| Compound | Symmetry | Case | Functional | Volume [Å^3/atom] | experiment |
|---|---|---|---|---|---|
| Sn2TiS6 | P-31m, No. 162 | - | DFT-LDA | 20 | - |
| C12H10CuN12 | P-1, No. 2 | +1.5% biaxial strain in the (001) plane | rVV10 | 11 | unstrained C12H10CuN12 (P-1): volume 10.92 Å³/atom (293 K, diffraction) |
| H4FeO2Br2 | C2/m | - | DFT (PBEsol) | 13 | - |
| NbMoNi2Co4 | Cmmm, No. 65 | - | SevenNet-0 (machine-learned potential) | 12 | - |
| AgNi8In3 | R3m, No. 160 | at 10 GPa | DFT (PBEsol) | 12 | - |
| CoMoSe4 | P2/c, No. 13 | - | HSE06 hybrid DFT | 18 | - |
| Cu2P2O7 | P21/c | - | PET-OMat-S (machine-learned potential) | 11 | Cu2P2O7 (C2/m): volume 10.91 Å³/atom (diffraction) |
| CsRbLa2O4 | P-6m2, No. 187 | - | LAK | 21 | - |
| BaSrMgS2I2 | I4mm, No. 107 | - | DFT (PBEsol) | 30 | - |
| C4HClN2S2 | P21/c, No. 14 | at 1.5 GPa | DFT-LDA | 14 | C4HClN2S2 (P21/c) at ambient pressure: volume 16.40 Å³/atom (100 K, diffraction) |
| Mn2V3AlS8 | R-3m | - | PET-OMat-S (machine-learned potential) | 19 | - |
| Cd3CaO4 | Cmmm, No. 65 | +0.5% biaxial strain in the (001) plane | r2SCAN meta-GGA | 13 | - |
| Zn2N | P42/mnm, No. 136 | - | r2SCAN meta-GGA | 13 | - |
| SnMg2S3 | P3m1 | - | r2SCAN meta-GGA | 26 | - |
| Au7Ni2Sn2Sb | P-3m1 | at 12 GPa | r2SCAN meta-GGA | 17 | - |
| vacancy-ordered double perovskite Rb2SeBr6 | - | - | vdW-DF-C09 | 31 | - |
| Ba3ScSn2O9 | P-3m1, No. 164 | - | r2SCAN meta-GGA | 14 | - |
| Ti4Ru2Fe4Ir2Zn3Ga | Fmm2, No. 42 | at 4 GPa | SevenNet-0 (machine-learned potential) | 13 | - |
| Nb2Co2GaP | I-42d, No. 122 | - | DFT (PBEsol) | 14 | - |
| ZrRh4Ga3 | R-3m | +2% biaxial strain in the (0001) plane | r2SCAN meta-GGA | 15 | - |
| Ge2Si | I4/mmm | started as MoSi2 type | DFT (PBEsol) | 17 | - |
| Li2BaNb2O7 | I4/mmm, No. 139 | - | WC | 12 | - |
| Zr3TiNb2Ge4 | Amm2, No. 38 | - | PET-MAD-S 1.6 (machine-learned potential) | 18 | - |
| Y2Zr2Rh3 | R-3m | -1% biaxial strain in the (0001) plane | DFT (PBEsol) | 21 | - |